Simulation summary

tetragonal FeS (P4/nmm, tetragonal), freestanding sheet, layer count 1; r2SCAN+rVV10; formation enthalpy: -0.3 eV/atom
monoclinic MnVSi4 (C2/m, monoclinic); PBEsol; formation enthalpy: -0.5 eV/atom
trigonal ZnHgSeTe (P3m1, trigonal); SCAN (remark: doubtful: it includes the strain energy of another functional's geometry); formation enthalpy: -0.4 eV/atom
monoclinic ZrHfSe2Te2 (Pm, monoclinic); PET-OMAD-S (machine-learned potential) (remark: doubtful: it includes the strain energy of another functional's geometry); formation enthalpy: -1.1 eV/atom
tetragonal Sn2CdBeP4 (I-4, tetragonal); PBE; formation enthalpy: -0.2 eV/atom
Ge4SSe3 (Pm); LDA (remark: doubtful: it includes the strain energy of another functional's geometry); formation enthalpy: -0.2 eV/atom
tetragonal Ni4Pt6CoFe (I4/mmm, tetragonal); MACE-MPA-0 (machine-learned potential); formation enthalpy: -0.1 eV/atom
monoclinic AgNa5Li2O4 (C2/m, monoclinic); PBE; formation enthalpy: -1.1 eV/atom
trigonal Al3GaIn2P6 (P31m, trigonal); PBE; formation enthalpy: -0.4 eV/atom
CuPt-ordered GaAlAs2 (R3m); MACE-MPA-0 (machine-learned potential); formation enthalpy: -0.4 eV/atom
orthorhombic Sb2Se3 (Pnma, orthorhombic); PBE+rVV10L (remark: doubtful: it includes the strain energy of another functional's geometry); formation enthalpy: -0.3 eV/atom [lab value: formation enthalpy -0.265 eV per atom (at 298.15 K, by direct synthesis calorimetry)]
SrEuSi3Ge (Imm2); PET-OMat-S (machine-learned potential); formation enthalpy: -0.4 eV/atom